DFT-HSE06 gives WCu3 (Pmm2) (on the lattice of WAl3) a computed VBM–CBM gap of 0.00 eV.
HSE06+D3(BJ) predicts that InTe (C2/m) has a computed VBM–CBM gap of 0.79 eV. When InTe (tetragonal TlSe-type, I4/mcm) is measured, the band gap is 0.4 eV (77 K, scanning tunnelling spectroscopy).
DFT-r2SCAN gives Ba$_{4}$SbICl$_{4}$ (Cm) (+1.5% uniaxial strain along [010], other dimensions held) a computed VBM–CBM gap of 1.96 eV.
DFT-HSE06 gives ordered AuGaTe$_{1.5}$Se$_{0.5}$ (C2) (-3.6% biaxial strain in the (001) plane, other dimensions held) a computed VBM–CBM gap of 0.53 eV.
DFT-HSE06 predicts that CsMg$_{4}$P$_{3}$ (P4/mmm) has a computed VBM–CBM gap of 2.04 eV.
BEEF-vdW predicts that Ba$_{3}$In$_{2}$O$_{6}$ (I4/mmm) has a computed VBM–CBM gap of 0.93 eV. In the lab, Ba3In2O6 (I4/mmm) shows a band gap of 2.8 eV (tetragonal, powder).
DFT (LDA) predicts that Ta$_{3}$TiW$_{4}$ (Cmmm) has a computed VBM–CBM gap of 0.00 eV.
WC predicts that FrLiHgS$_{2}$ (I$\bar{4}$m2) has a computed VBM–CBM gap of 1.02 eV.
OFR2 predicts that HfW3 (P4/mmm) has a computed VBM–CBM gap of 0.00 eV.
DFT-r2SCAN gives BeZnO$_{2}$ (I$\bar{4}$2d) (+0.5% biaxial strain in the (100) plane) a computed VBM–CBM gap of 3.34 eV.
DD-r²SCANH predicts that SrCd$_{2}$O$_{3}$ (Immm) has a computed VBM–CBM gap of 2.01 eV.
DSH predicts that HP1-SiS2 (P21/c) has a computed VBM–CBM gap of 5.24 eV.
TASK predicts that wurtz-stannite AgCd$_{2}$GaSe$_{4}$ has a computed VBM–CBM gap of 1.78 eV. Measurements on it find a band gap of 1.7 eV (293 K, optical absorption edge).
HISS gives Al$_{7}$P$_{5}$Sb$_{2}$ (R3m) a computed VBM–CBM gap of 0.97 eV.
DFT-HSE06 predicts that Mg$_{2}$Au$_{3}$Sb (P$\bar{3}$m1) has a computed VBM–CBM gap of 0.00 eV.
HSE12s predicts that Ru$_{2}$CuAl$_{9}$ (P$\bar{3}$m1) has a computed VBM–CBM gap of 0.00 eV.
DFT-HSE06 gives tetragonal ZrO$_{2}$ (+2% biaxial strain in the (100) plane) a computed VBM–CBM gap of 5.67 eV. Experiment gives unstrained ZrO2 (tetragonal, P42/nmc) a band gap of 5.8 eV.
BLYP gives CoPtSi$_{4}$ (P4/mmm) a computed VBM–CBM gap of 0.00 eV.
DFT (LDA) gives MgZn$_{2}$O$_{3}$ (I$\bar{4}$m2) a computed VBM–CBM gap of 1.42 eV. Experiment gives MgZn2O3 (alloy, P63mc) a band gap of 3.99 eV (film, optical transmission).
MS0 predicts that CaYPt$_{2}$ (P4/mmm) has a computed VBM–CBM gap of 0.00 eV.
DFT-r2SCAN gives Ba$_{2}$SiS$_{2}$Se$_{2}$ (P2$_{1}$/m) a computed VBM–CBM gap of 3.20 eV.
DFT-HSE06 predicts that In5AsSb4 (I-4m2) has a computed VBM–CBM gap of 0.18 eV.
DFT-PBEsol predicts that Hf$_{4}$C$_{3}$N (P4/mmm) has a computed VBM–CBM gap of 0.00 eV.
vdW-DF-cx predicts that SiZr2TiO8 (Cmm2) has a computed VBM–CBM gap of 2.19 eV.